DFT results

At the r2SCAN+rVV10 level, Am4OBr6 in No. 186 (remark: without LO-TO splitting) shows a maximum zone-center phonon frequency (no LO-TO splitting) of 346 cm⁻¹.
At the r2SCAN meta-GGA level, SrSbAsO6 in No. 149 (remark: without LO-TO splitting) shows a maximum zone-center phonon frequency (no LO-TO splitting) of 708 cm⁻¹.
At the r2SCAN meta-GGA level, V2O5 in No. 55 (remark: without LO-TO splitting) shows a maximum zone-center phonon frequency (no LO-TO splitting) of 1049 cm⁻¹. When V2O5 (Pmmn) is measured, the highest zone-centre phonon is 992 cm⁻¹ (Raman spectroscopy).
According to r2SCAN+rVV10, La3ZnO in Imma (remark: without LO-TO splitting) has a maximum zone-center phonon frequency (no LO-TO splitting) of 346 cm⁻¹.
According to r2SCAN meta-GGA, CaMoO4 in No. 12 (remark: has imaginary modes; without LO-TO splitting) has a maximum zone-center phonon frequency (no LO-TO splitting) of 969 cm⁻¹. Measurements on CaMoO4 (I41/a) find a highest zone-centre phonon of 877 cm⁻¹ (Raman spectroscopy).
At the r2SCAN meta-GGA level, YAg2InO4 in No. 164 (remark: without LO-TO splitting) shows a maximum zone-center phonon frequency (no LO-TO splitting) of 651 cm⁻¹.
According to r2SCAN+U, MgVO2 in No. 227 (remark: without LO-TO splitting) has a maximum zone-center phonon frequency (no LO-TO splitting) of 575 cm⁻¹.
At the r2SCAN meta-GGA level, YAgSeS in P21 (remark: without LO-TO splitting) shows a maximum zone-center phonon frequency (no LO-TO splitting) of 285 cm⁻¹.
At the r2SCAN meta-GGA level, Cd2B2O5 in No. 2 (remark: without LO-TO splitting) shows a maximum zone-center phonon frequency (no LO-TO splitting) of 1418 cm⁻¹.
According to r2SCAN+rVV10, Hg4Te3S in P-4m2 (remark: has imaginary modes; without LO-TO splitting) has a maximum zone-center phonon frequency (no LO-TO splitting) of 214 cm⁻¹.
According to r2SCAN meta-GGA, ZnCrTeO6 in No. 163 (remark: without LO-TO splitting) has a maximum zone-center phonon frequency (no LO-TO splitting) of 719 cm⁻¹.
At the r2SCAN meta-GGA level, Cs2Li2GeO4 in P-1 (remark: without LO-TO splitting) shows a maximum zone-center phonon frequency (no LO-TO splitting) of 756 cm⁻¹.
At the r2SCAN meta-GGA level, KH4F5 in No. 88 (remark: without LO-TO splitting) shows a maximum zone-center phonon frequency (no LO-TO splitting) of 3404 cm⁻¹.
According to r2SCAN+rVV10, Ag(O2)2F in No. 12 (remark: without LO-TO splitting) has a maximum zone-center phonon frequency (no LO-TO splitting) of 1552 cm⁻¹.
According to r2SCAN+U, CuNi3O4 in No. 65 (remark: without LO-TO splitting) has a maximum zone-center phonon frequency (no LO-TO splitting) of 541 cm⁻¹.
According to r2SCAN meta-GGA, hexagonal Ga2S3 (remark: without LO-TO splitting) has a maximum zone-center phonon frequency (no LO-TO splitting) of 406 cm⁻¹. As measured, Ga2S3 (Cc) has a highest zone-centre phonon of 407 cm⁻¹ (powder, Raman scattering).
According to r2SCAN meta-GGA, Zn3BeS4 in No. 121 (remark: without LO-TO splitting) has a maximum zone-center phonon frequency (no LO-TO splitting) of 515 cm⁻¹.
According to r2SCAN meta-GGA, BaScF5 in No. 15 (remark: has imaginary modes; without LO-TO splitting) has a maximum zone-center phonon frequency (no LO-TO splitting) of 502 cm⁻¹.
According to r2SCAN meta-GGA, La3As2O7Br in No. 136 (remark: has imaginary modes; without LO-TO splitting) has a maximum zone-center phonon frequency (no LO-TO splitting) of 791 cm⁻¹.
According to r2SCAN+U+rVV10, WF5 in C2/c (remark: without LO-TO splitting) has a maximum zone-center phonon frequency (no LO-TO splitting) of 731 cm⁻¹. Measurements on WF5 (C2/m) find a highest zone-centre phonon of 751 cm⁻¹ (powder, 295 K, ATR infrared spectroscopy).
At the r2SCAN+rVV10 level, Ba2AuAs in No. 225 (remark: without LO-TO splitting) shows a maximum zone-center phonon frequency (no LO-TO splitting) of 108 cm⁻¹.
At the r2SCAN+rVV10 level, SnGeS3 in No. 14 (remark: without LO-TO splitting) shows a maximum zone-center phonon frequency (no LO-TO splitting) of 423 cm⁻¹. Measurements on it find a highest zone-centre phonon of 432 cm⁻¹ (single crystal, 4.2 K, unpolarised Raman scattering).
At the r2SCAN meta-GGA level, Sr3CoON2 in P4/mmm (remark: without LO-TO splitting) shows a maximum zone-center phonon frequency (no LO-TO splitting) of 742 cm⁻¹.
According to r2SCAN meta-GGA, Ho2Zn(SO4)2(TeO3)2 in No. 2 (remark: without LO-TO splitting) has a maximum zone-center phonon frequency (no LO-TO splitting) of 1165 cm⁻¹.